Calculated properties

crystal  space group  system  functional  remark  result  measured
KU$_{3}$O$_{9}$  P6/mmm  -  DFT (r2SCAN)  the magnetic order is undecided  total magnetic moment per atom 0.08 Bohr magnetons per atom  -
BaNi$_{2}$Si$_{2}$  Cmcm  -  DFT (r2SCAN)  -  V/N 19.7 Å^3/atom  volume 19.70 Å³/atom (diffraction)
rhombohedral BiAl(BO3)2  R-3  temperature: 300  self-consistent phonons (a learned potential corrected by r2SCAN, on DFT's structure as the potential relaxed it when warm)  -  minimum static SCPH frequency in the supercell at room temperature with a machine-learned potential corrected to r2SCAN 60 cm-1; lowest cell-doubling ω$_{static}$ (SCPH, 300 K, r2SCAN-corrected MLP) 60 cm-1; static-limit frequency of the softest q = 0 optical phonon at room temperature from SCPH with a machine-learned force field corrected to r²SCAN 117 cm-1; static frequency of the lowest zone-center optical phonon, if polar, at room temperature (SCPH, r2SCAN-corrected potential) 117 cm-1; degree of anharmonicity at room temperature with zero-point vibrations included (SCPH, ML potential corrected to r2SCAN) 0.22; mean atomic volume at room temperature by SCPH with an r²SCAN-corrected machine-learned force field 10.29 Å^3/atom  -
Cs$_{3}$TlBi$_{2}$  Ibam  -  r2SCAN+rVV10  -  bulk modulus 11 GPa  -
Ag2Ga2Se3S  C2  -  r2SCAN+rVV10  -  total magnetic moment per atom 0.00 Bohr magnetons per atom  -
Ca$_{2}$In$_{2}$O$_{5}$  Pnma  -  DFT (r2SCAN)  -  theoretical density 5.07 g/cm3; energy above the convex hull of competing phases 70 meV atom⁻¹; cohesive energy E$_{c}$ 4.98 eV atom⁻¹  -
alpha-BaZn$_{2}$As$_{2}$(102) surface  Pnma  -  r2SCAN+rVV10  -  specific surface energy 0.85 J m⁻²  -
La$_{3}$ZnO$_{6}$  Cmc2$_{1}$  -  DFT (r2SCAN)  -  V/N 15.9 Å^3/atom  -
titanium nitride  -  -  r2SCAN, quasi-harmonic to first order  -  mean linear thermal expansion coefficient at room temperature from r2SCAN 7.0 10⁻⁶/K; average linear thermal expansion coefficient from 300 to 1000 K calculated with r2SCAN 8.6 10⁻⁶/K; average Grüneisen parameter at room temperature (r2SCAN) 1.85; thermal pressure coefficient αK_T at room temperature calculated with r²SCAN 6.02 MPa/K  linear thermal expansion coefficient 9.5 10⁻⁶/K (298 to 573 K)
TiBe2  P6/mmm  (0001) surface  r2SCAN+rVV10  -  specific surface energy 2.71 J m⁻²  -
Nb$_{8}$FeRh$_{23}$  P4/mmm  -  DFT (r2SCAN)  -  rigidity modulus 150 GPa; elastic modulus 378 GPa  -
Ba$_{7}$SrTi$_{8}$O$_{24}$  I4mm  -  the study of doping limits (r2SCAN, against HSE06's band edges)  -  n-type doping limit below the conduction band minimum -0.93 eV; p-type doping limit above the VBM 0.95 eV; lower of the n-type and p-type doping limits -0.93 eV  -